Computed values

DFT (PBEsol) predicts that rhombohedral Mg4ZnSe5 (R3m) (pressure: 1.5 GPa) has a volume of 25 Å³/atom.
Stillinger-Weber (force field) gives wurtzite CdS (P63mc) (+2% uniaxial deformation along [0001]) a volume of 25 Å³/atom. Experiment gives unstrained CdS (P63mc) a volume of 25.12 Å³/atom (diffraction).
DFT (PBEsol) gives tetragonal Zn2SeTe (P-4m2) (+1.5% uniaxial deformation along [001]) a volume of 25 Å³/atom.
mBEEF gives monoclinic MgCd2HgS2Se2 (Pm) a volume of 27 Å³/atom.
DFT (PBEsol) gives orthorhombic Ta3Rh5 (Cmmm) ((001)-plane biaxial strain: -1.6%) a volume of 15 Å³/atom.
DFT-LDA predicts that monoclinic GaIn2BP4 (Pm) has a volume of 19 Å³/atom.
hybrid DFT (HSE06) predicts that rhombohedral InAl4SbAs4 (R3m) ((11-20)-plane biaxial strain: -1%) has a volume of 25 Å³/atom.
r2SCAN+SOC predicts that trigonal AgHg2Cu3 (P-3m1) has a volume of 15 Å³/atom.
AM05 gives tetragonal CaNi4AsP2 (P4/mmm) a volume of 14 Å³/atom.
hybrid DFT (HSE06) predicts that hexagonal SnCo3Ge2 (P6/mmm) has a volume of 14 Å³/atom.
DFT (r2SCAN) predicts that MgSnN2 (I-42d) (+2% uniaxial strain along [100]) has a volume of 14 Å³/atom.
r2SCAN+rVV10 gives orthorhombic PtAgC4N4 (Cmcm) a volume of 18 Å³/atom.
DFT-LDA predicts that tetragonal MgCdHg2Se4 (I-42m) (+1.6% uniaxial deformation along [100]) has a volume of 27 Å³/atom.
SCAN+rVV10 predicts that trigonal ZrPtSe2Te2 (P3m1) has a volume of 26 Å³/atom.
GFN1-xTB (tight binding) gives PtS (P42/mmc) (-1% uniaxial strain along [100]) a volume of 19 Å³/atom. When unstrained PtS (P42/mmc) is measured, the volume is 18.36 Å³/atom (diffraction).
DFT (PBEsol) predicts that NaScS2 (R3m) has a volume of 20 Å³/atom.